DFT results

| formula | space group | system | functional | remark | volume [Å³ per atom] | expt. |
|---|---|---|---|---|---|---|
| tetragonal Cd1 Ge2 Mg1 O4 | P4mm, no. 99 | - | rev-vdW-DF2 | - | 12.9 | - |
| Ag2S | Cmcm | - | DFT-PBEsol | - | 19.4 | Ag2S (P21/c): volume 18.95 Å³/atom (diffraction) |
| monoclinic Mo3 S6 Se2 W1 | Cm, no. 8 | under an applied pressure of 3 GPa | GFN1-xTB (tight binding) | doubtful: it relaxed to a cell whose proportions differ from the given one's by over 8% | 17.1 | - |
| L12 AuCu3 | Pm-3m, no. 221 | under an applied pressure of 12 GPa | DFT-r2SCAN | - | 12.3 | AuCu3 (Pm-3m) at ambient pressure: volume 13.08 Å³/atom (diffraction) |
| wurtzite aluminium antimonide | - | - | r²SCAN+D3(BJ) | - | 28.9 | AlSb (F-43m): volume 28.86 Å³/atom (diffraction) |
| monoclinic Co1 Ru1 Sn2 | P21, no. 4 | (010) biaxial strain, ε = +0.5% | DFT-PBE | - | 17.0 | - |
| hexagonal carborundum (SiC) | P63/mmc, no. 194 | under an applied pressure of 8 GPa | r²SCAN+rVV10 | - | 12.6 | SiC (R3m) at ambient pressure: volume 10.33 Å³/atom (diffraction) |
| monoclinic Bi1 Sb1 Te3 | P2/m, no. 10 | under uniaxial strain of +1% in the [010] direction | PBE+D3 | - | 34.5 | - |
| monoclinic O8 Sn1 Ti3 | C2/m, no. 12 | (001) biaxial strain, ε = +2.4% | PET-OMat-S (machine-learned potential) | - | 11.4 | - |
| rhombohedral C1 Hf1 N1 Nb1 | R3m, no. 160 | - | DFT-PBE | - | 11.6 | - |
| tetragonal Al2 In1 N4 Sc1 | P4/mmm, no. 123 | - | PET-OMat-S (machine-learned potential) | - | 10.6 | - |
| wurtzite germanium carbide | - | from an initial WZ structure | PBEsol+D3(BJ) | - | 11.8 | - |